DFT results

1. zinc(II) oxide: PBE+D3(BJ) elastic constant C33 206.5 GPa, elastic constant C44 34.25 GPa; vs measured: C33 210.9 GPa (single crystal, 300 K), C44 42.47 GPa (hexagonal, single crystal, 298 K)
2. rock-salt bismuth monoselenide: AM05 density of states within about 0.2 eV of the Fermi level 0.717 states/eV per atom, mean Fermi velocity 9.930 10⁵ m/s
3. InAg (P-6m2), +2.25% axial strain in the [11-20] direction: PET-MAD-S 1.6 (machine-learned potential) (remark: without LO-TO splitting) top optical phonon 144 cm-1
4. thallium gallium telluride, sheet: HSE06@PBE (remark: doubtful) ionization energy 5.04 eV
5. V5CN4 (R-3m), under 3 GPa pressure: DFT (LDA) calculated band gap 0.00 eV
6. V2TaNbO8 (C222): DFT (PBE) volume 12.4 Å³/atom
7. VHf4C5 (R-3m): DFT (PBEsol) energy of formation -0.86 eV/atom
8. Hg2STe (P3m1): PET-OMat-S (machine-learned potential) volume 31.9 Å³/atom
9. InSbSe2 (P3m1): DFT (PBE) energy of formation -0.17 eV/atom
10. Cu3As (I-43d), -1.5% uniaxial strain along [001]: PET-OMAD-S (machine-learned potential) energy relative to the unstrained cell 0.936 meV/atom, uniaxial stress, positive in tension -1.473 GPa
11. Ga3P2As (P3m1): PET-OMAD-S (machine-learned potential) shear modulus (Hill average) 42.31 GPa, Young's modulus (Hill average) 106.4 GPa, elastic constant C11 137.8 GPa, elastic constant C12 46.08 GPa, elastic constant C13 35.96 GPa, elastic constant C33 147.7 GPa
12. Sn2CaSrO6 (I-42m): vdW-DF-C09 (remark: doubtful) hole mass (harmonic mean over directions) 1.530 m_e
13. La2O2Sb2Se3S, sheet: hybrid DFT (HSE06) (remark: doubtful: the gap is so narrow that the bands may be crossed or inverted) calculated band gap 0.06 eV
14. In2PI (P3m1), +1.6% (0001) biaxial strain: r2SCAN+D4 density of states within about 0.4 eV of the Fermi level 0.189 states/eV per atom
15. PdPtRuMn (Pmmm): MACE-MPA-0 (machine-learned potential) (remark: not the ground state) lowest optical phonon at the zone centre (negative if imaginary) 105.5 cm⁻¹
16. Al2Au2YK (Cm): PET-OMat-S (machine-learned potential) shear modulus (Hill average) 22.61 GPa, Young's modulus (Hill average) 60.10 GPa